{"formula": "Ni3UO6", "sg": "I4/mmm", "xc": "r²SCAN+U", "crystallographic density D_x [g cm⁻³]": 7.54, "decomposition energy (negative if stable) [meV atom⁻¹]": 110}
{"formula": "LiCa2ReH6", "sg": "Fm-3m", "xc": "r2SCAN meta-GGA", "total magnetic moment per atom [μB/atom]": 0.00}
{"formula": "Mo₂Mg₃B₆", "sg": "Cmmm, #65", "xc": "r2SCAN meta-GGA", "total magnetic moment per atom [μB/atom]": 0.00}
{"formula": "AgMnCl3", "sg": "R3c", "xc": "r2SCAN meta-GGA", "volume [A^3/atom]": 22.1}
{"formula": "Yb3(PO4)2", "sg": "R-3m", "xc": "DFT (PBE)", "crystallographic density D_x [g cm⁻³]": 7.45, "decomposition energy (negative if stable) [meV atom⁻¹]": -33, "cohesion energy [eV per atom]": 5.55, "D(E_F) [per eV per atom]": 0.11}
{"formula": "AlGa₂InSb₄", "sg": "I-4, #82", "xc": "r2SCAN meta-GGA", "formation energy per atom [eV per atom]": -0.24}
{"formula": "PdKF₃", "sg": "Pnma, #62", "expt.": "density = 4.4 g/cm³ (orthorhombic, GdFeO3 type, calculated from X-ray cell)", "xc": "DFT (PBE)", "crystallographic density D_x [g cm⁻³]": 4.23, "decomposition energy (negative if stable) [meV atom⁻¹]": 50, "cohesion energy [eV per atom]": 3.47}
{"formula": "AuLiCl₂", "sg": "I222, #23", "xc": "HSE06 hybrid DFT", "total magnetic moment per atom [μB/atom]": 0.00}
{"formula": "Ga₄CdSb₄Te", "sg": "Imm2, #44", "case": "start: HSE06", "expt.": "Ga4CdSb4Te (alloy, F-43m): band gap = 0.8 eV (300 K, handbook value)", "xc": "G0W0@HSE06", "lowest direct QP gap from one-shot GW starting from HSE06 [eV]": 0.99, "E_g^dir − E_g (HSE06+G0W0) [eV]": 0.00}
{"formula": "Ga₆Fe₆Hf", "sg": "C2/m, #12", "case": "double counting: fixed, kelvin: 600", "xc": "PBEsol+DMFT at 600 K with a fixed double counting", "magnetic-ion share of the DMFT DOS at the gap edge where that share is smaller (0 if gapless or if a wide band sets the gap) [%]": 0.0}
{"formula": "AlScLa₂O₆", "sg": "I4/m, #87", "xc": "DFT (PBE)", "formation energy per atom [eV per atom]": -3.36}
{"formula": "AgCaAs", "sg": "P4/nmm, #129", "expt.": "AgCaAs (P-62m): volume = 21.32 Å³/atom (diffraction)", "xc": "DFT (PBE)", "volume [A^3/atom]": 22.3}
{"formula": "α-As₂Te₃", "expt.": "density = 6.25 g/cm³ (monoclinic), cohesive energy = 2.64 eV per atom (heats of formation)", "xc": "DFT (PBE)", "crystallographic density D_x [g cm⁻³]": 5.73, "decomposition energy (negative if stable) [meV atom⁻¹]": -15, "cohesion energy [eV per atom]": 2.65}
{"formula": "orthorhombic RhLaO₃", "expt.": "band gap = 1.6 eV (perovskite, approximate value)", "xc": "r2SCAN meta-GGA", "calculated minimum direct band gap [eV]": 0.84}
{"formula": "Rb4Th3O8", "sg": "R-3m", "xc": "DFT (PBE)", "formation energy per atom [eV per atom]": -2.64}
{"formula": "MoBe₂ZnN₄", "sg": "I-4, #82", "xc": "r²SCAN, on the structure from r²SCANh", "high-frequency dielectric constant calculated with r2SCAN": 6.87}
{"formula": "NiCeC₂", "sg": "Cc, #9", "xc": "r2SCAN meta-GGA", "site magnetic moment (max.) [Bohr magnetons]": 0.87, "saturation magnetisation μ_0M_s [T]": 0.24, "Fermi-level spin polarization magnitude [%]": 44, "energy by which FM order is favored over the best competing order [meV per magnetic atom]": 4}
{"formula": "Ga₄B₉N₉S₄", "sg": "R-3m, #166", "xc": "r²SCAN+rVV10", "total magnetic moment per atom [μB/atom]": 0.00}
{"formula": "NaMn2F5", "sg": "P-42m", "xc": "r2SCAN meta-GGA", "transport spin polarization for the optimal current direction [%]": 0.0, "max. AM spin splitting [eV]": 0.00, "average altermagnetic spin splitting [eV]": 0.000, "E(lowest non-altermagnetic order) − E(lowest altermagnetic order) [meV per magnetic atom]": -0.3}
{"formula": "SbSCl₉", "sg": "C2/m, #12", "xc": "r²SCAN+D4", "formation energy per atom [eV per atom]": -0.67}
{"formula": "SiNH", "sg": "Pca2₁, #29", "xc": "r2SCAN meta-GGA", "formation energy per atom [eV per atom]": -0.74}
{"formula": "FeNiK₂Cl₆", "sg": "P2₁/c, #14", "xc": "r²SCAN+U+rVV10", "site magnetic moment (max.) [Bohr magnetons]": 3.56, "saturation magnetisation μ_0M_s [T]": 0.00, "energy by which FM order is favored over the best competing order [meV per magnetic atom]": -80}
{"formula": "Sc₂SbS", "sg": "R-3m, #166", "xc": "DFT (PBE)", "G [GPa]": 47, "Young's modulus E [GPa]": 118}
{"formula": "CoO₂H", "sg": "R-3m, #166", "expt.": "density = 4.72 g/cm³", "xc": "HSE06 hybrid DFT", "calculated minimum direct band gap [eV]": 4.23, "crystallographic density D_x [g cm⁻³]": 5.09}